[G0W0@PBEsol] orthorhombic BaGePd2 (Pmmn), start: PBEsol: PBEsol+G0W0 quasiparticle lifetime of electrons 2 eV above the Fermi level = 4.6 fs, electron IMFP at 2 eV from PBEsol-based G0W0 = 2.4 nm, hole lifetime at 2 eV (G0W0 on PBEsol) = 10.3 fs, hole λ_inel (2 eV, G₀W₀ on PBEsol) = 1.6 nm, electron IMFP at 5 eV from PBEsol-based G0W0 = 0.7 nm
[r2SCAN, with independent particles] monoclinic Au4InLi (C2/m): imaginary part of the film's refractive index at 193 nm = 1.45, n_film(193 nm) = 1.31, film thickness required to reach an optical density of 3 at 193 nm = 76 nm
[Boltzmann equation in r2SCAN] Y2BeO4 (Pnma): ratio of coherence conductivity κc to total lattice thermal conductivity κL at room temperature (BTE with the r2SCAN functional) = 12.60 %, max-to-min anisotropy ratio of the phonon thermal conductivity at room temperature from r²SCAN BTE calculations = 1.75, 300 K lattice thermal conductivity (LTC) in the lowest-κ direction from r2SCAN Boltzmann transport calculations = 3.10 W/m-K, mean relative phonon linewidth at room temperature (r2SCAN) = 4.0 %, average κL at room temperature (BTE, r2SCAN) = 4.15 W/m-K
[r2SCAN+rVV10] orthorhombic CaTiO3 (Pnma): calculated band gap = 2.84 eV; vs expt.: band gap 3.5 eV (orthorhombic perovskite)